Compound & Space group & Case & measured & Functional & Remark & Result \\
\hline
Cr6AlP & Pm-3 & - & - & vdW-DF-cx & - & energy of formation -0.23 eV/atom \\
cubic antiperovskite Ca$_{3}$SnO & - & - & a = 4.83 Å (cubic antiperovskite) & DFT-PBEsol & - & lattice constant a 4.780 Å; density 3.877 g/cm³; mean distance to the nearest neighbour 2.588 Å \\
tetragonal Zr$_{3}$In$_{2}$Ga & P4/mmm, tetragonal & ε_[100] = -2.25%, uniaxial & - & DFT-r2SCAN & - & lattice constant c 13.00 Å; density 7.687 g/cm³; mean distance to the nearest neighbour 2.984 Å; shortest distance from Ga to its first shell of neighbours 2.923 Å; longest distance from Ga to its first shell of neighbours 3.127 Å; mean transverse strain 0.612 % \\
ordered CdS$_{0.2}$Se$_{0.2}$Te$_{0.6}$ & R3m & +1.5% biaxial strain in the (0001) plane & - & Stillinger-Weber (force field) & - & energy relative to the unstrained cell 3.980 meV/atom; mean in-plane stress, positive in tension 1.367 GPa \\
C11H24Cl6Tl2Te2 & P-1 & - & - & TM & - & calculated band gap 2.69 eV \\
HfZrMo4O16 & C2/m & +2% uniaxial strain along [100] & - & DFT-PBEsol & - & calculated smallest direct gap 2.904 eV \\
Ge3Cl8 & F-43c & at 4 GPa & - & M05 & - & calculated smallest direct gap 5.818 eV \\
triclinic C$_{6}$H$_{2}$B$_{2}$Cl$_{2}$S$_{4}$ & P$\bar{1}$, triclinic & pressure: 2 GPa & - & r²SCAN+D4 & - & calculated band gap 2.92 eV \\
monoclinic IrAuS$_{4}$ & P2/m, monoclinic & (001) plane strained biaxially by +2.25%, remaining dimensions unchanged & - & DFT-r2SCAN & doubtful & mean electron mass 0.52 m_e \\
monoclinic TaW$_{3}$S$_{5}$Se$_{3}$ & Cm, monoclinic & biaxial ε$_{∥}$ = +2%, (100) plane & - & rev-vdW-DF2 & - & density of states within about 0.4 eV of the Fermi level 0.266 states/eV per atom; energy relative to the unstrained cell 11.24 meV/atom; mean in-plane stress, positive in tension 4.660 GPa \\
CrPt6Pb & P4/mmm & - & - & DFT-r2SCAN & - & net moment 0.41 μB/atom \\
rhombohedral Sr$_{3}$Sb$_{2}$O$_{8}$ & R$\bar{3}$m, rhombohedral & - & - & DFT-PBEsol & - & volume 15.7 Å³/atom \\
MgPd6In & P4/mmm & - & - & PET-OMAD-S (machine-learned potential) & without LO-TO splitting & top optical phonon 262 cm-1 \\
rhombohedral Hg$_{5}$S$_{3}$SeTe & R3m, rhombohedral & - & - & SevenNet-l3i5 (machine-learned potential) & without LO-TO splitting & top optical phonon 200 cm-1 \\
trigonal In$_{5}$AlSb$_{3}$As$_{3}$ & P3m1, trigonal & same cell size and shape as Ga$_{5}$AlSb$_{3}$As$_{3}$ & - & DFT-HSE06 & - & calculated smallest direct gap 0.723 eV \\
monoclinic TaNbO$_{5}$ & Pm, monoclinic & biaxial ε$_{∥}$ = +2.4%, (001) plane & - & DFT-HSE06 & - & calculated band gap 2.76 eV \\